Relaxed structures from a DFT study of Mn on Al's site in AlAs (F-43m)

They can include metastable forms and reference structures, such as a clean host or a free molecule. Learned potentials proposed many of the starting structures, and made any amorphous part.

A periodic cell (Al26As27Mn, charge +4), relaxed in r2SCAN with forces of up to 0.16 eV/Å left:
54
Lattice="-8.5181 0 8.5181 0 8.5181 8.5181 -8.5181 8.5181 0" pbc="T T T"
Al -2.857 2.884 0.066
Al -5.657 5.668 0.052
Al -2.861 0.029 2.86
Al -5.656 2.869 2.863
Al -0.062 2.874 2.856
Al -8.476 5.672 2.854
Al -5.67 8.515 2.852
As -4.254 4.28 4.264
As -7.107 7.108 4.265
As -9.932 9.91 4.269
Al -5.655 0.031 5.657
Al -8.454 2.881 5.655
Al -2.853 2.86 5.659
Al -11.352 5.675 5.686
Al -5.671 5.705 5.668
Al -0.047 5.67 5.659
Al -8.524 8.521 5.702
Al -2.855 8.513 5.658
Al -5.704 11.355 5.698
As -7.108 4.293 7.109
As -9.948 7.082 7.091
As -4.266 7.115 7.104
As -12.763 9.913 7.104
As -7.104 9.915 7.104
As -9.925 12.745 7.108
Al -5.664 2.874 8.454
Al -8.517 5.724 8.521
Al -2.864 5.664 8.462
Al -11.334 8.524 8.514
Al -5.698 8.527 8.525
Al -8.515 11.34 8.521
Mn -8.516 17.004 8.523
As -15.737 9.836 9.809
As -9.859 15.687 9.839
As -9.927 4.295 9.933
As -12.769 7.111 9.936
As -7.087 7.088 9.947
As -9.931 9.917 9.934
As -4.268 9.917 9.938
As -7.103 12.744 9.935
As -12.778 12.76 9.941
Al -5.686 5.673 11.349
Al -8.508 8.527 11.335
Al -11.34 11.355 11.334
Al -11.364 5.707 11.37
As -9.925 7.117 12.77
As -7.097 9.916 12.768
As -12.779 9.976 12.777
As -15.611 12.762 12.777
As -9.95 12.759 12.775
As -12.777 15.585 12.777
As -12.78 12.757 15.607
As -15.699 15.689 15.713
As -9.806 9.823 15.76

A periodic cell (Al26As27Mn, charge +4, atomic moments summing to 2.6 μB), relaxed in r2SCAN:
54
Lattice="-8.5181 0 8.5181 0 8.5181 8.5181 -8.5181 8.5181 0" pbc="T T T"
Al -5.657 5.659 0.046
Al -2.842 2.855 0.061
Al -5.671 2.862 2.85
Al -0.054 2.854 2.846
Al -2.864 0.044 2.86
Al -8.48 5.661 2.854
As -7.104 7.103 4.25
As -4.257 4.278 4.26
As -9.946 9.933 4.27
Al -5.654 0.043 5.657
Al -8.465 2.853 5.678
Al -2.847 2.857 5.67
Al -11.35 5.665 5.684
Al -5.679 5.716 5.675
Al -0.045 5.661 5.662
Al -8.53 8.538 5.683
Al -5.687 11.361 5.684
As -7.094 4.28 7.093
As -9.944 7.072 7.091
As -4.257 7.109 7.099
As -12.761 9.932 7.09
As -7.105 9.915 7.102
As -9.938 12.755 7.096
Al -5.668 2.857 8.456
Al -8.517 5.705 8.519
Al -2.863 5.659 8.465
Al -11.348 8.537 8.506
Al -5.688 8.54 8.529
Al -8.519 11.371 8.518
Mn -8.506 16.993 8.53
As -9.939 4.28 9.945
As -12.78 7.104 9.936
As -7.091 7.075 9.945
As -15.638 9.95 9.908
As -9.932 9.914 9.934
As -4.275 9.935 9.945
As -12.777 12.754 9.938
As -7.098 12.755 9.939
As -9.953 15.604 9.94
Al -11.355 5.717 11.362
Al -5.686 5.667 11.353
Al -14.197 8.534 11.356
Al -8.505 8.539 11.352
Al -11.349 11.361 11.351
As -9.933 7.11 12.786
As -12.777 9.934 12.778
As -7.091 9.934 12.767
As -9.934 12.748 12.779
As -15.619 12.754 12.778
As -12.775 15.582 12.778
Al -11.355 8.538 14.201
As -12.775 12.746 15.619
As -15.605 15.604 15.611
As -9.902 9.935 15.659

A periodic cell (Al26As27Mn, charge +2, atomic moments summing to 2.5 μB), relaxed in r2SCAN with forces of up to 0.20 eV/Å left:
54
Lattice="-8.5181 0 8.5181 0 8.5181 8.5181 -8.5181 8.5181 0" pbc="T T T"
Al -5.649 5.659 0.044
Al -2.847 2.853 0.063
Al -5.678 2.858 2.842
Al -2.851 5.688 2.85
Al -2.869 0.056 2.868
Al -0.057 2.857 2.852
Al -8.479 5.657 2.869
Al -5.664 8.492 2.854
As -4.259 4.265 4.259
As -7.103 7.109 4.268
As -9.938 9.939 4.278
Al -5.649 0.055 5.649
Al -0.043 5.66 5.649
Al -8.46 2.853 5.67
Al -2.84 2.857 5.676
Al -11.339 5.681 5.697
Al -5.67 5.687 5.666
Al -8.517 8.52 5.694
Al -2.852 8.491 5.666
Al -5.686 11.345 5.689
As -7.097 4.286 7.096
As -9.933 7.105 7.103
As -4.272 7.11 7.1
As -12.757 9.938 7.096
As -7.102 9.94 7.102
As -9.931 12.773 7.103
Al -5.667 2.857 8.455
Al -8.517 5.695 8.518
Al -2.869 5.661 8.47
Al -11.341 8.52 8.519
Al -5.694 8.521 8.518
Al -8.517 11.349 8.519
Mn -8.512 16.977 8.524
As -9.938 4.286 9.941
As -12.766 7.11 9.935
As -7.102 7.105 9.933
As -15.66 9.916 9.893
As -9.934 9.94 9.934
As -4.279 9.939 9.941
As -7.104 12.775 9.933
As -9.945 15.628 9.944
As -12.785 12.766 9.952
Al -5.696 5.685 11.341
Al -8.518 8.52 11.342
Al -11.347 11.345 11.35
As -9.934 7.11 12.766
As -7.097 9.939 12.759
As -12.776 9.956 12.779
As -15.601 12.766 12.769
As -9.951 12.762 12.789
As -12.775 15.586 12.778
As -12.765 12.762 15.605
As -15.61 15.628 15.609
As -9.887 9.905 15.669

A periodic cell (Al26As27Mn, charge +2, atomic moments summing to 3.7 μB), relaxed in r2SCAN with forces of up to 0.11 eV/Å left:
54
Lattice="-8.5181 0 8.5181 0 8.5181 8.5181 -8.5181 8.5181 0" pbc="T T T"
Mn -8.513 8.518 0.006
Al -5.68 2.866 2.837
Al -8.531 11.347 2.847
Al -2.863 0.054 2.862
Al -8.493 5.691 2.865
Al -5.64 8.51 2.88
As -4.257 4.258 4.261
As -7.09 7.097 4.283
As -9.938 9.937 4.281
Al -5.658 0.055 5.654
Al -2.835 2.865 5.683
Al -11.351 5.681 5.686
Al -5.684 5.669 5.686
Al -8.518 8.525 5.693
Al -5.686 11.367 5.687
As -7.107 4.232 7.101
As -9.934 7.083 7.103
As -4.28 7.103 7.087
As -12.755 9.937 7.097
As -7.105 9.939 7.105
As -9.933 12.79 7.101
Al -5.675 2.827 8.5
Al -14.174 5.693 8.548
Al -8.518 5.673 8.518
Al -2.857 5.699 8.484
Al -11.344 8.525 8.518
Al -5.691 8.527 8.519
Al -2.842 11.345 8.52
Al -8.516 11.381 8.52
As -9.932 4.232 9.931
As -12.754 7.098 9.949
As -7.103 7.086 9.932
As -9.932 9.939 9.931
As -4.278 9.94 9.936
As -12.777 12.771 9.94
As -7.1 12.789 9.938
As -15.585 9.877 9.972
As -9.95 15.622 9.962
Al -5.688 5.683 11.348
Al -8.516 8.528 11.344
Al -11.35 11.367 11.35
Al -11.349 5.669 11.352
As -9.947 7.102 12.756
As -7.1 9.941 12.757
As -12.776 9.959 12.778
As -15.613 12.772 12.778
As -9.943 12.771 12.775
As -12.778 15.596 12.776
Al -8.547 5.698 14.177
Al -11.386 8.524 14.166
Al -8.52 11.347 14.191
As -9.956 9.88 15.594
As -12.778 12.77 15.613
As -15.593 15.623 15.603

A periodic cell (Al26As27Mn, atomic moments summing to 3.8 μB), relaxed in r2SCAN:
54
Lattice="-8.5181 0 8.5181 0 8.5181 8.5181 -8.5181 8.5181 0" pbc="T T T"
Al -5.666 5.66 0.015
Al -2.82 0.03 2.824
Al -5.673 2.83 2.843
Al -2.843 5.68 2.839
Al -8.502 5.658 2.858
As -4.26 4.255 4.258
As -7.093 7.101 4.26
As -9.922 9.947 4.255
Al -5.699 0.03 5.693
Al -2.847 2.829 5.674
Al -8.537 2.851 5.69
Al -11.352 5.691 5.686
Al -5.676 5.68 5.678
Al -0.018 5.659 5.66
Al -8.511 8.518 5.678
As -7.1 4.268 7.098
As -9.935 7.112 7.103
As -4.256 7.102 7.091
As -12.786 9.945 7.112
As -7.093 9.944 7.095
As -9.943 12.759 7.092
Al -11.341 2.848 8.5
Al -5.691 2.853 8.534
Al -8.518 5.684 8.519
Al -2.851 5.662 8.5
Al -11.362 8.518 8.525
Al -5.673 8.518 8.512
Al -8.518 11.351 8.518
Mn -8.508 17.014 8.528
As -9.937 4.268 9.937
As -12.781 7.102 9.943
As -7.1 7.113 9.933
As -9.943 9.944 9.941
As -4.251 9.945 9.924
As -12.782 12.784 9.946
As -7.094 12.76 9.943
As -9.941 15.552 9.947
As -15.608 9.947 9.953
Al -8.5 2.856 11.351
Al -5.683 5.693 11.351
Al -14.197 8.54 11.361
Al -8.525 8.518 11.358
Al -11.362 11.362 11.363
As -9.944 7.101 12.775
As -12.775 9.945 12.779
As -7.114 9.947 12.78
As -15.604 12.785 12.772
As -9.947 12.783 12.784
As -12.776 15.626 12.778
Al -11.352 8.541 14.198
Al -14.19 11.363 14.194
As -9.936 9.938 15.612
As -12.769 12.783 15.61
As -15.614 15.551 15.606

A periodic cell (Al26As27Mn, charge -2, atomic moments summing to 4.1 μB), relaxed in r2SCAN:
54
Lattice="-8.5181 0 8.5181 0 8.5181 8.5181 -8.5181 8.5181 0" pbc="T T T"
As -7.102 7.099 4.243
As -9.934 9.945 4.25
As -4.261 4.262 4.258
Al -11.352 5.67 5.683
Al -5.684 5.687 5.68
Al -8.514 8.516 5.668
Al -11.356 11.344 5.679
Al -8.493 14.187 5.7
As -7.096 4.269 7.096
As -9.938 7.112 7.1
As -4.245 7.096 7.102
As -12.789 9.943 7.101
As -7.089 9.94 7.09
As -9.938 12.768 7.101
Mn -8.512 0.023 8.521
Al -8.518 5.678 8.518
Al -11.368 8.516 8.523
Al -5.668 8.515 8.516
Al -8.517 11.345 8.519
Al -14.206 11.361 8.543
Al -11.334 14.189 8.544
Al -5.702 14.188 8.491
As -9.939 4.269 9.941
As -12.793 7.097 9.935
As -7.098 7.11 9.938
As -9.945 9.94 9.946
As -4.247 9.943 9.936
As -12.776 12.787 9.94
As -7.099 12.77 9.936
As -9.946 15.596 9.948
As -15.592 9.984 9.964
Al -14.213 8.542 11.344
Al -8.545 14.189 11.336
Al -11.342 17.004 11.348
Al -11.355 5.686 11.355
Al -8.521 8.515 11.369
Al -5.681 11.344 11.356
Al -17.011 11.363 11.352
Al -11.362 11.359 11.367
Al -14.198 14.19 11.356
As -9.934 7.096 12.791
As -12.775 9.928 12.779
As -7.102 9.945 12.787
As -15.612 12.79 12.775
As -9.939 12.787 12.78
As -12.775 15.614 12.779
Al -11.339 8.539 14.213
Al -14.19 11.359 14.189
Al -8.543 11.36 14.206
Al -14.211 17.004 14.207
As -9.958 9.977 15.594
As -12.775 12.785 15.615
As -15.607 15.594 15.604
Al -11.345 11.359 17.011

A periodic cell (Al26As27Mn, charge -1, atomic moments summing to 4.4 μB), relaxed in r2SCAN:
54
Lattice="-8.5181 0 8.5181 0 8.5181 8.5181 -8.5181 8.5181 0" pbc="T T T"
As -4.26 4.268 4.258
As -7.1 7.103 4.251
As -9.942 9.944 4.254
Al -2.839 2.841 5.679
Al -5.681 5.688 5.681
Al -8.519 8.521 5.671
As -7.097 4.261 7.097
As -9.939 7.104 7.098
As -4.252 7.102 7.1
As -12.784 9.944 7.094
As -7.097 9.94 7.099
As -9.939 12.784 7.096
Al -8.518 5.677 8.518
Al -11.366 8.521 8.516
Al -5.669 8.519 8.52
Al -14.203 11.354 8.538
Al -8.518 11.363 8.518
Al -11.355 14.197 8.541
Mn -8.513 17.012 8.523
As -9.938 4.262 9.94
As -12.785 7.104 9.935
As -7.097 7.103 9.939
As -9.938 9.94 9.938
As -4.253 9.943 9.942
As -12.78 12.776 9.939
As -7.098 12.784 9.938
As -15.598 9.969 9.956
As -9.972 15.587 9.972
Al -14.205 8.548 11.349
Al -11.356 5.688 11.354
Al -8.517 8.519 11.366
Al -17.015 11.354 11.352
Al -11.362 11.358 11.365
Al -5.68 11.358 11.356
Al -14.194 14.192 11.36
Al -8.541 14.197 11.356
Al -11.356 17.016 11.357
As -9.936 7.101 12.784
As -12.775 9.935 12.779
As -7.095 9.943 12.782
As -15.615 12.776 12.774
As -9.937 12.774 12.783
As -12.776 15.615 12.778
Al -11.345 8.546 14.208
Al -14.189 11.358 14.192
Al -8.539 11.351 14.206
Al -17.013 14.197 14.198
Al -11.358 14.191 14.196
Al -14.198 17.016 14.197
As -9.951 9.962 15.604
As -12.771 12.774 15.618
As -15.582 15.587 15.582
Al -11.348 11.351 17.016
Al -14.198 14.197 17.013

A periodic cell (Al26As27Mn, charge +1, atomic moments summing to 3.1 μB), relaxed in r2SCAN with forces of up to 0.11 eV/Å left:
54
Lattice="-8.5181 0 8.5181 0 8.5181 8.5181 -8.5181 8.5181 0" pbc="T T T"
Mn -8.513 8.519 0.005
Al -5.683 2.858 2.835
Al -2.831 5.657 2.835
Al -8.531 11.346 2.848
Al -2.861 0.061 2.86
Al -8.489 5.686 2.867
Al -5.636 8.5 2.882
As -4.258 4.257 4.26
As -7.086 7.102 4.284
As -9.932 9.94 4.284
Al -2.872 8.513 5.646
Al -5.66 0.061 5.656
Al -2.834 2.859 5.684
Al -11.348 5.683 5.689
Al -5.685 5.657 5.685
Al -8.511 8.514 5.697
Al -5.683 11.36 5.687
As -7.11 4.237 7.102
As -9.932 7.095 7.105
As -4.284 7.107 7.084
As -12.753 9.94 7.103
As -7.102 9.95 7.103
As -9.932 12.794 7.103
Al -5.674 2.826 8.499
Al -8.518 5.668 8.518
Al -2.861 5.694 8.48
Al -11.34 8.515 8.524
Al -5.695 8.517 8.514
Al -2.844 11.342 8.522
Al -8.516 11.368 8.52
Al -14.17 5.687 8.552
As -9.93 4.237 9.929
As -7.106 7.097 9.929
As -4.281 9.943 9.931
As -9.934 9.95 9.933
As -12.779 12.779 9.944
As -7.101 12.794 9.936
As -12.75 7.102 9.952
As -15.586 9.877 9.971
As -9.949 15.624 9.96
Al -5.69 5.686 11.346
Al -8.522 8.517 11.34
Al -11.35 11.359 11.351
As -9.95 7.107 12.754
As -7.106 9.944 12.754
As -12.776 9.966 12.778
As -15.608 12.78 12.777
As -9.947 12.78 12.777
As -12.778 15.605 12.777
Al -8.551 5.693 14.174
Al -8.52 11.343 14.188
As -9.956 9.879 15.595
As -12.774 12.779 15.61
As -15.594 15.624 15.605

A periodic cell (Al63As64Mn, atomic moments summing to 3.8 μB), relaxed in r2SCAN:
128
Lattice="-11.3574 0 11.3574 0 11.3574 11.3574 -11.3574 11.3574 0" pbc="T T T"
Al -5.673 5.675 0.006
Al -8.511 8.5 0.011
Mn -11.353 11.358 0.004
Al -2.815 0.009 2.817
Al -5.683 8.518 2.84
Al -11.346 8.496 2.855
As -12.763 12.782 4.246
As -4.256 4.257 4.255
As -7.099 7.093 4.26
As -9.93 9.937 4.254
Al -5.68 0.015 5.678
Al -2.834 2.835 5.67
Al -11.352 5.675 5.685
Al -5.68 5.672 5.678
Al -0.008 5.677 5.673
Al -14.184 8.519 5.682
Al -8.517 8.518 5.677
Al -2.843 8.518 5.679
Al -11.352 11.354 5.671
Al -5.677 11.354 5.68
As -7.104 4.257 7.101
As -9.934 7.099 7.099
As -4.261 7.093 7.096
As -12.77 9.944 7.101
As -7.098 9.935 7.098
As -15.614 12.781 7.102
As -9.934 12.777 7.092
As -12.778 15.61 7.095
Al -8.545 0.008 8.539
Al -5.69 2.834 8.524
Al -8.525 5.674 8.524
Al -2.846 5.665 8.512
Al -17.036 8.52 8.531
Al -11.355 8.516 8.519
Al -5.676 8.519 8.516
Al -0.013 8.496 8.502
Al -14.194 11.357 8.522
Al -8.514 11.358 8.514
Al -11.355 14.191 8.514
Al -8.52 17.032 8.52
As -9.944 4.254 9.942
As -12.779 7.1 9.937
As -7.1 7.1 9.931
As -15.616 9.944 9.945
As -9.936 9.94 9.935
As -4.252 9.937 9.929
As -12.776 12.779 9.94
As -7.092 12.776 9.934
As -15.621 15.609 9.937
As -9.939 15.612 9.938
As -12.784 18.438 9.93
As -18.474 12.78 9.952
Al -5.684 5.677 11.35
Al -2.848 8.5 11.344
Al -11.358 5.68 11.357
Al -14.197 8.516 11.36
Al -8.519 8.516 11.354
Al -17.048 11.354 11.363
Al -11.358 11.354 11.357
Al -5.669 11.354 11.351
Al -19.886 14.209 11.385
Al -14.202 14.191 11.36
Al -8.515 14.191 11.354
Al -11.358 17.031 11.357
As -12.772 4.254 12.773
As -15.617 7.1 12.782
As -9.937 7.1 12.778
As -18.465 9.938 12.785
As -12.781 9.94 12.779
As -7.101 9.944 12.769
As -21.284 12.788 12.798
As -15.625 12.776 12.779
As -9.941 12.779 12.774
As -4.243 12.78 12.762
As -18.448 15.629 12.783
As -12.777 15.611 12.776
As -7.096 15.61 12.776
As -15.623 18.445 12.776
As -9.933 18.438 12.784
As -12.771 21.227 12.778
Al -14.192 5.674 14.19
Al -8.514 5.686 14.202
Al -11.361 8.516 14.195
Al -5.68 8.521 14.183
Al -19.876 11.38 14.2
Al -14.202 11.358 14.199
Al -8.522 11.357 14.193
Al -22.687 14.213 14.194
Al -17.044 14.195 14.203
Al -11.361 14.191 14.2
Al -5.669 14.192 14.189
Al -14.195 17.032 14.196
Al -8.514 17.023 14.201
As -12.784 7.099 15.615
As -15.619 9.935 15.616
As -9.946 9.944 15.613
As -18.446 12.77 15.628
As -12.782 12.776 15.621
As -7.103 12.782 15.611
As -21.288 15.632 15.628
As -15.617 15.616 15.615
As -9.939 15.61 15.619
As -12.777 18.442 15.626
As -18.448 18.468 15.621
As -15.61 21.292 15.611
Al -8.531 8.52 17.032
Al -11.364 11.354 17.043
Al -19.869 14.196 17.031
Al -14.203 14.196 17.042
Al -8.526 14.192 17.044
Al -17.036 17.034 17.036
As -15.624 12.771 18.447
As -12.785 15.63 18.447
As -21.296 18.442 18.446
As -12.786 9.936 18.459
As -9.954 12.781 18.468
As -18.456 15.616 18.458
As -15.624 18.467 18.451
As -18.464 21.292 18.461
Al -14.194 11.379 19.874
Al -17.029 14.195 19.87
Al -11.386 14.21 19.88
Al -14.202 17.043 19.871
As -12.787 12.784 21.278
As -15.623 15.627 21.289
As -18.45 18.444 21.297
As -21.304 21.226 21.293
Al -14.186 14.206 22.687

A periodic cell (Al63As64Mn, charge -1, atomic moments summing to 4.4 μB), relaxed in r2SCAN:
128
Lattice="-11.3574 0 11.3574 0 11.3574 11.3574 -11.3574 11.3574 0" pbc="T T T"
Mn 0.001 -0.001 0.001
As -9.94 9.94 4.249
As -4.259 4.262 4.258
As -7.1 7.103 4.258
As -12.78 12.78 4.25
Al -5.679 5.682 5.678
Al -8.525 8.526 5.673
Al -11.359 11.358 5.666
Al -14.193 14.194 5.674
As -7.099 4.263 7.098
As -9.938 7.099 7.096
As -4.259 7.103 7.099
As -12.777 9.941 7.096
As -7.096 9.939 7.096
As -15.619 12.78 7.096
As -9.94 12.777 7.096
As -12.779 15.621 7.096
Al -8.524 5.676 8.523
Al -11.359 8.517 8.516
Al -5.674 8.526 8.524
Al -14.2 11.357 8.515
Al -8.515 11.359 8.516
Al -17.041 14.194 8.522
Al -11.357 14.2 8.515
Al -14.192 17.042 8.523
As -9.937 4.253 9.937
As -12.776 7.098 9.939
As -7.096 7.099 9.937
As -15.619 9.941 9.938
As -9.937 9.939 9.937
As -4.25 9.939 9.94
As -18.465 12.78 9.935
As -12.778 12.779 9.937
As -7.096 12.777 9.94
As -15.619 15.621 9.936
As -9.939 15.619 9.939
As -12.777 18.466 9.938
Al -11.357 5.668 11.358
Al -14.199 8.517 11.356
Al -8.516 8.517 11.359
Al -17.049 11.358 11.356
Al -11.358 11.358 11.357
Al -5.666 11.358 11.359
Al -19.881 14.192 11.381
Al -14.2 14.2 11.358
Al -8.515 14.199 11.357
Al -17.037 17.036 11.364
Al -11.358 17.048 11.357
Al -14.192 19.88 11.384
As -12.778 4.253 12.778
As -15.619 7.099 12.778
As -9.939 7.098 12.776
As -18.466 9.94 12.775
As -12.778 9.939 12.778
As -7.096 9.94 12.777
As -21.269 12.808 12.804
As -15.619 12.777 12.775
As -9.937 12.779 12.778
As -4.251 12.779 12.78
As -18.45 15.624 12.775
As -12.776 15.619 12.776
As -7.097 15.621 12.778
As -15.625 18.448 12.777
As -9.939 18.466 12.776
As -12.806 21.269 12.805
Al -14.192 5.676 14.191
Al -17.042 8.526 14.19
Al -11.356 8.517 14.199
Al -19.883 11.383 14.19
Al -14.2 11.359 14.2
Al -8.515 11.357 14.2
Al -22.691 14.192 14.191
Al -17.041 14.197 14.198
Al -11.359 14.199 14.2
Al -5.674 14.193 14.192
Al -19.875 17.032 14.198
Al -14.199 17.038 14.2
Al -8.524 17.043 14.191
Al -17.034 19.872 14.199
Al -11.384 19.88 14.192
Al -14.193 22.689 14.193
As -12.778 7.099 15.619
As -15.619 9.939 15.619
As -9.938 9.94 15.618
As -18.45 12.775 15.623
As -12.775 12.777 15.619
As -7.096 12.78 15.619
As -21.297 15.624 15.622
As -15.616 15.614 15.617
As -9.937 15.621 15.619
As -12.777 18.448 15.625
As -18.456 18.455 15.616
As -15.625 21.296 15.624
Al -14.191 8.526 17.041
Al -17.036 11.366 17.037
Al -11.356 11.358 17.049
Al -19.874 14.197 17.032
Al -14.197 14.197 17.042
Al -8.523 14.193 17.041
Al -22.708 17.036 17.035
Al -17.036 17.033 17.037
Al -11.364 17.035 17.038
Al -19.874 19.872 17.038
Al -14.198 19.872 17.034
Al -17.036 22.709 17.036
As -21.296 18.448 18.448
As -18.448 21.296 18.448
As -12.775 9.939 18.465
As -15.622 12.775 18.451
As -9.936 12.779 18.464
As -18.456 15.614 18.457
As -12.774 15.623 18.451
As -15.615 18.454 18.457
Al -14.189 11.382 19.884
Al -17.031 14.196 19.875
Al -11.38 14.191 19.882
Al -19.873 17.038 19.873
Al -14.197 17.031 19.876
Al -22.688 19.88 19.88
Al -17.038 19.872 19.874
Al -19.879 22.689 19.88
As -12.803 12.807 21.269
As -15.622 15.623 21.298
As -18.448 18.448 21.296
As -21.267 21.269 21.267
Al -14.19 14.191 22.692
Al -17.035 17.035 22.709
Al -19.88 19.88 22.688

A periodic cell (Al63As64Mn, charge +1, atomic moments summing to 3.2 μB), relaxed in r2SCAN:
128
Lattice="-11.3574 0 11.3574 0 11.3574 11.3574 -11.3574 11.3574 0" pbc="T T T"
Al -5.677 5.678 0.009
Al -8.505 8.532 0.028
Al -2.851 0.038 2.85
Al -5.685 2.847 2.839
Al -8.515 5.682 2.842
Al -2.835 5.667 2.835
Al -5.666 8.507 2.846
Al -11.362 14.184 2.841
Al -11.331 8.529 2.857
Al -8.476 11.351 2.883
As -4.258 4.256 4.258
As -7.096 7.097 4.261
As -9.924 9.941 4.281
As -12.771 12.776 4.275
Al -5.679 0.026 5.678
Al -8.518 2.847 5.671
Al -2.84 2.848 5.686
Al -11.35 5.678 5.68
Al -5.679 5.676 5.678
Al -0.01 5.679 5.677
Al -14.191 8.524 5.686
Al -8.512 8.507 5.692
Al -2.844 8.509 5.667
Al -5.678 11.346 5.679
Al -11.351 11.355 5.697
Al -8.515 14.197 5.686
As -7.099 4.256 7.099
As -9.939 7.092 7.106
As -4.261 7.098 7.096
As -12.775 9.937 7.106
As -7.101 9.936 7.102
As -15.61 12.779 7.104
As -9.935 12.784 7.105
As -12.777 15.62 7.103
Al -8.509 0.038 8.504
Al -5.672 2.847 8.517
Al -14.196 5.678 8.519
Al -8.523 5.667 8.521
Al -2.842 5.684 8.515
Al -17.029 8.524 8.524
Al -11.355 8.515 8.524
Al -5.689 8.509 8.513
Al -14.191 11.358 8.525
Al -8.521 11.356 8.52
Al -11.357 14.201 8.523
Al -5.686 14.198 8.515
Al -8.522 17.045 8.523
As -9.949 4.241 9.942
As -12.777 7.095 9.937
As -7.108 7.094 9.938
As -15.609 9.937 9.94
As -9.94 9.939 9.938
As -4.277 9.947 9.923
As -18.441 12.775 9.943
As -12.775 12.783 9.939
As -7.106 12.785 9.934
As -15.612 15.62 9.937
As -9.937 15.626 9.937
As -12.776 18.463 9.938
Al -5.68 5.679 11.345
Al -2.848 8.538 11.327
Mn -11.358 0.024 11.357
Al -11.358 5.677 11.356
Al -14.191 8.515 11.359
Al -8.525 8.516 11.354
Al -17.019 11.355 11.364
Al -11.358 11.359 11.357
Al -5.696 11.357 11.351
Al -19.877 14.181 11.351
Al -14.192 14.201 11.358
Al -8.522 14.201 11.357
Al -2.841 14.183 11.351
Al -11.356 17.04 11.359
As -12.771 4.241 12.767
As -15.608 7.092 12.776
As -9.94 7.095 12.775
As -18.435 9.942 12.792
As -12.776 9.939 12.774
As -7.107 9.939 12.773
As -21.26 12.728 12.816
As -15.611 12.784 12.78
As -9.941 12.783 12.774
As -4.272 12.777 12.768
As -18.458 15.611 12.781
As -12.778 15.626 12.777
As -7.102 15.62 12.777
As -15.615 18.468 12.775
As -9.937 18.462 12.779
As -12.782 21.298 12.796
Al -8.522 5.679 14.193
Al -11.36 8.516 14.189
Al -5.688 8.526 14.189
Al -14.194 11.356 14.194
Al -8.525 11.36 14.189
Al -17.029 14.197 14.199
Al -11.358 14.202 14.192
Al -14.193 17.045 14.192
As -12.776 7.093 15.608
As -15.613 9.936 15.613
As -9.942 9.939 15.607
As -18.434 12.788 15.638
As -12.781 12.785 15.608
As -7.105 12.779 15.609
As -21.29 15.612 15.616
As -15.616 15.63 15.614
As -9.938 15.62 15.612
As -18.459 18.459 15.613
As -12.777 18.463 15.618
As -15.619 21.292 15.617
Al -8.526 8.526 17.026
Al -11.364 11.357 17.017
Al -14.201 14.199 17.028
Al -17.038 17.045 17.035
As -12.791 9.947 18.436
As -15.639 12.788 18.432
As -9.947 12.779 18.44
As -18.458 15.63 18.457
As -12.783 15.616 18.451
As -21.296 18.467 18.456
As -15.616 18.459 18.456
As -18.455 21.292 18.453
Al -14.236 11.361 19.835
Al -11.386 8.536 19.863
Al -11.365 14.186 19.869
As -12.807 12.734 21.26
As -15.618 15.614 21.289
As -18.455 18.465 21.296
As -21.28 21.298 21.287

A periodic cell (Al26As27Mn, charge +2, net moment 2 μB), relaxed in HSE06:
54
Lattice="-8.5181 0 8.5181 0 8.5181 8.5181 -8.5181 8.5181 0" pbc="T T T"
Al -5.647 5.655 0.043
Al -2.844 2.852 0.059
Al -5.679 2.855 2.838
Al -2.852 5.687 2.85
Al -2.865 0.055 2.865
Al -0.058 2.856 2.851
Al -8.481 5.651 2.876
Al -5.659 8.499 2.862
As -4.259 4.262 4.259
As -7.102 7.111 4.267
As -9.94 9.941 4.275
Al -0.042 5.657 5.644
Al -5.653 0.054 5.652
Al -8.457 2.852 5.67
Al -2.84 2.853 5.68
Al -11.335 5.684 5.701
Al -5.668 5.687 5.666
Al -8.518 8.52 5.691
Al -2.859 8.5 5.657
Al -5.688 11.342 5.688
As -7.092 4.286 7.094
As -9.93 7.107 7.107
As -4.268 7.113 7.099
As -12.762 9.942 7.097
As -7.104 9.939 7.104
As -9.931 12.777 7.102
Al -5.67 2.856 8.46
Al -8.518 5.686 8.518
Al -2.869 5.659 8.471
Al -11.347 8.52 8.518
Al -5.689 8.521 8.519
Al -8.518 11.352 8.519
Mn -8.511 16.983 8.525
As -9.942 4.286 9.944
As -12.77 7.113 9.936
As -7.105 7.106 9.929
As -9.933 9.938 9.932
As -4.275 9.943 9.94
As -7.105 12.779 9.934
As -15.598 9.965 9.959
As -12.786 12.767 9.953
As -9.985 15.574 9.992
Al -5.7 5.688 11.338
Al -8.516 8.519 11.344
Al -11.346 11.342 11.349
As -9.936 7.113 12.767
As -7.095 9.941 12.76
As -12.776 9.956 12.778
As -15.602 12.764 12.765
As -9.951 12.758 12.796
As -12.775 15.588 12.778
As -9.949 9.957 15.601
As -12.763 12.761 15.603
As -15.568 15.574 15.563

A periodic cell (Al26As27Mn, charge +1, net moment 3 μB), relaxed in HSE06:
54
Lattice="-8.5181 0 8.5181 0 8.5181 8.5181 -8.5181 8.5181 0" pbc="T T T"
Al -5.651 5.679 0.037
Al -0.013 2.833 2.845
Al -5.681 2.852 2.837
Al -2.831 5.659 2.836
Al -2.865 0.07 2.863
Al -8.486 5.677 2.87
Al -5.636 8.499 2.883
As -4.259 4.259 4.259
As -7.087 7.102 4.282
As -9.928 9.945 4.282
Al -2.869 8.516 5.649
Al -5.657 0.07 5.651
Al -2.837 2.854 5.681
Al -11.344 5.681 5.693
Al -5.683 5.659 5.685
Al -0.037 5.686 5.654
Al -8.511 8.514 5.696
Al -5.685 11.357 5.689
As -7.11 4.241 7.098
As -9.929 7.096 7.107
As -4.28 7.108 7.084
As -12.755 9.944 7.108
As -7.103 9.948 7.105
As -9.935 12.788 7.099
Mn -8.516 0.005 8.521
Al -5.677 2.832 8.498
Al -8.518 5.663 8.518
Al -2.862 5.688 8.476
Al -11.341 8.513 8.524
Al -5.692 8.516 8.514
Al -2.839 11.345 8.514
Al -8.516 11.367 8.52
As -9.935 4.24 9.929
As -7.109 7.098 9.927
As -9.932 9.949 9.932
As -4.277 9.949 9.924
As -12.777 12.778 9.943
As -7.098 12.788 9.939
As -12.753 7.102 9.95
As -15.563 9.905 9.994
As -9.979 15.592 9.993
Al -5.694 5.685 11.342
Al -8.522 8.516 11.343
Al -11.347 11.357 11.351
As -9.95 7.108 12.757
As -12.776 9.966 12.778
As -7.113 9.951 12.758
As -15.61 12.78 12.779
As -9.944 12.781 12.776
As -12.777 15.602 12.777
Al -8.528 11.347 14.193
As -9.975 9.904 15.574
As -12.777 12.78 15.612
As -15.562 15.593 15.574
